Simulation summary

When ordered ZnS0.5Te0.5 (R3m, rhombohedral) (uniaxial strain ε = -0.5% along [0001]) is calculated with HSE06@PBE, the computed E_g (direct) is 1.133 eV.
When cubic SrF2 (Fm-3m) is calculated with PET-MAD-S 1.6 (machine-learned potential), the V/N is 16.2 Å^3/atom. Experimentally, SrF2 (Fm-3m) has a volume of 15.54 Å³/atom (diffraction).
We ran DFT (PBEsol) on SiC (P-6m2, hexagonal) and found that its conduction-band effective mass is 0.38 m0. Experiment gives SiC (phase not stated) an electron mass of 0.6 m_e (mean value).
We ran PBEsol on HSE06 bands + SOC on BeZnS2 (P-4m2, tetragonal) (remark: doubtful) and found that its mean mobility of electrons over crystal directions at 300 K is 150.9 cm2/V·s, its electron mobility perpendicular to the c axis at 300 K is 120.5 cm2/V·s, its electron mobility (∥ c, 300 K) is 211.8 cm2/V·s, its electron mobility along the stress direction at 300 K is 211.7 cm2/V·s, its average electron mobility perpendicular to the stress at 300 K is 120.5 cm2/V·s and its hole mobility μ_h at 300 K (averaged over directions) is 87.47 cm2/V·s.
When Hf3TiH8 (I4/mmm) is calculated with DFT (PBEsol), the calculated density is 10.07 g/cm³, the nearest-neighbor distance averaged over all atoms is 1.962 Å, the lattice parameter a is 4.795 Å, the cell length c is 8.484 Å, the avg. distance from Ti to its 8 NNs is 1.943 Å and the avg. distance from Hf to its 8 NNs is 2.019 Å.
When zinc-blende BeS (F-43m) is calculated with r2SCAN meta-GGA, the hole effective mass m_h* harmonically averaged over directions is 0.468 m0.
We ran r2SCAN meta-GGA on HfSiC2 (P3m1, trigonal) (uniaxially strained by -2.4% along [1-100], zero transverse strain) and found that its computed band-gap energy is 1.26 eV.
When γ-MoC (P-6m2) is calculated with r2SCAN meta-GGA, the bulk resistivity at room temperature is 8.5 uOhm cm. When MoC (fcc, Fm-3m) is measured, the resistivity is 49 μΩ cm.